{"formula": "SmPd2Al3", "sg": "P6/mmm", "xc": "revPBE+D3", "formation energy [eV/atom]": -0.8}
{"formula": "orthorhombic aluminum oxyhydroxide (AlO(OH))", "sg": "No. 31", "xc": "HSE06+D3", "theoretical band gap [eV]": 8.2}
{"formula": "monticellite (CaMgSiO4)", "sg": "Pnma", "xc": "optB88-vdW", "theoretical least direct gap [eV]": 4.77}
{"formula": "Nowotny–Juza lithium zinc phosphide", "case": "structure relaxed at the r²SCAN level", "experiment": "band gap = 2.12 eV (95 K)", "xc": "G₀W₀@r2SCAN", "theoretical band gap [eV]": 2.1}
{"formula": "elpasolite cesium sodium bismuth chloride", "experiment": "optical gap = 3.42 eV (UV-vis absorption)", "xc": "r2SCAN+D3", "theoretical band gap [eV]": 4.2}
{"formula": "trigonal Cu2BaGeS4", "sg": "No. 152", "experiment": "Cu2BaGeS4 (P31): volume = 21.65 Å³/atom (diffraction)", "xc": "vdW-DF2", "volume [Å³/atom]": 25}
{"formula": "orthorhombic yttrium fluoride", "sg": "No. 62", "experiment": "a = 6.354, b = 6.854, c = 4.395 Å (diffraction, on the paper's own axes)", "xc": "revTPSS", "lattice constant a [Å]": 6.403, "lattice constant b [Å]": 6.893, "lattice constant c [Å]": 4.386}
{"formula": "magnesium aluminate spinel", "experiment": "bulk modulus = 196.9 GPa (spinel, single crystal, 298 K, adiabatic)", "xc": "MS2", "bulk modulus [GPa]": 200}
{"formula": "TaCl3", "sg": "C2/m", "xc": "RPBE", "theoretical band gap [eV]": 0.4}
{"formula": "Bi2CdS4", "sg": "C2/m", "experiment": "a = 13.12, b = 3.986, c = 14.623 Å (single crystal, 296.2 K, single-crystal X-ray diffraction, on the paper's own axes)", "xc": "vdW-DF-cx", "lattice constant a [Å]": 13.028, "lattice constant b [Å]": 3.974, "lattice constant c [Å]": 14.504, "cell angle β [degrees]": 116.57}
{"formula": "cubic IrHo", "sg": "No. 221", "xc": "DFT-LDA", "remark": "4f moments left out", "magnetic moment [μB/atom]": 0.0}
{"formula": "CuF", "sg": "F-43m", "xc": "DFT (PBEsol)", "lattice constant a [Å]": 4.765}
{"formula": "tetragonal ZnNa2Ge2Se6", "sg": "No. 140", "case": "at the r2SCAN+rVV10 geometry", "xc": "TASK", "theoretical least direct gap [eV]": 2.33}
{"formula": "vacancy-ordered double perovskite cesium hexabromostannate", "sg": "No. 225", "xc": "vdW-DF-cx", "theoretical band gap [eV]": 1.2}
{"formula": "bismuthinite (Bi2S3)", "sg": "Pnma", "experiment": "formation enthalpy = -143.1 kJ/mol (orthorhombic, 298 K)", "xc": "HSE06+D3", "formation energy [eV/atom]": -0.4}
{"formula": "orthorhombic Rh2Si", "sg": "No. 62", "xc": "PBE0", "magnetic moment [μB/atom]": 0.1}